Within DFT (r2SCAN), the (130) surface plane of BaYCuS₃ [Cmcm] is found to have an E_vac − E_VBM of 4.01 eV.

The (112) surface plane of Be₂SnGeP₄ [I4̄] was studied in DFT (r2SCAN) (remark: may be polar), where its surface energy per unit area equals 1.12 J m⁻².

Within r²SCAN+rVV10, averaged at 300 K, BaSr₃O₄ [Pm3̄m] is found to have an average hole effective mass of 0.92 mₑ.

thallium arsenic selenide [R3m] was studied in G0W0 from r²SCAN (with r²SCAN's spin-orbit coupling added), where its calculated G0W0+SOC direct band gap equals 1.26 eV and its calculated minimum direct gap minus fundamental gap from G0W0 with spin-orbit coupling equals 0.00 eV.

Within r²SCAN+rVV10, Ba4SnSb [I4mm] (remark: the magnetic order is undecided) is found to have a magnetic moment of 0.10 μB per atom.

Within PET-MAD scaled to r²SCAN, in a cluster expansion on structures that the potential relaxed and DFT didn't, Cu3Au-type PaIr₃ is found to have a fractional antisite occupancy at 1000 K from a cluster expansion fitted to a machine-learning interatomic potential and scaled to DFT of 0.0 % and a chemical ordering energy from a cluster expansion fitted to a machine-learning potential and rescaled to DFT of 624 meV atom⁻¹.

Within DFT (r2SCAN), LaMnSbO [P4/nmm] (remark: without scattering by spins) is found to have a lattice thermal conductivity along the a axis at room temperature from the Boltzmann transport equation with r2SCAN of 7.47 W/(m K), a κ_ph(300 K) parallel to b from the Peierls–Boltzmann equation at the r²SCAN level of 7.47 W/(m K), a κ_L,c(300 K) from DFT (r2SCAN) + phonon BTE of 3.52 W/(m K), an isotopically pure average lattice thermal conductivity at room temperature (r2SCAN, BTE) of 6.16 W/(m K) and a lattice contribution to the thermal conductivity at room temperature, maximized over direction (Boltzmann equation, r2SCAN functional) of 7.47 W/(m K).

Within DFT (r2SCAN), Mg₄CdS₅ [I4̄m2] is found to have a hydrostatic piezoelectric strain constant of 0.0 pC/N, a max. piezoelectric shear coefficient d_shear of 10.4 pC/N, a largest squared coupling factor of the thickness-shear mode of 4.9 % and a thin-film sensor figure of merit (FOM) under substrate clamping of 5.2 GV/m.

When Ga2O3 (C2/m) is measured, the volume is 10.44 Å³/atom (273 K, diffraction). Within r²SCAN0, β-gallium sesquioxide is found to have a V/N of 10.3 Å³ per atom.

Ti₂CdC MAX phase (wavelength: 555, thickness: 200) was studied in PBEsol, from the optical spectrum, where its ω_p,intra equals 4.07 eV.

Ba₂Ag₂Se₃ [C2/m] was studied in r²SCAN+rVV10, where its V/N equals 27.8 Å³ per atom.

Within r²SCAN+rVV10, Rb₂Ag₂SnTe₄ [Ibam] is found to have a crystallographic density D_x of 5.43 g cm⁻³, an E_hull (compound itself excluded from the hull) of 12 meV atom⁻¹ and a cohesive energy of 2.98 eV/atom.